ThVC2 (thorium vanadium carbide) in P63/mmc, hexagonal
functional: r2SCAN meta-GGA
volume: 13.0 Å³ per atom

Al2O(P2O7) in C2/c, monoclinic
functional: r2SCAN meta-GGA
volume: 12.1 Å³ per atom
measured: Al2O(P2O7) (P3121): volume 12.86 Å³/atom (diffraction)

ZrRu2O5 (zirconium ruthenium oxide) in Pnma, orthorhombic
functional: r2SCAN meta-GGA
volume: 10.4 Å³ per atom

body-centered orthorhombic BeH2
functional: r2SCANh
volume: 7.8 Å³ per atom
measured: volume 8.09 Å³/atom (diffraction)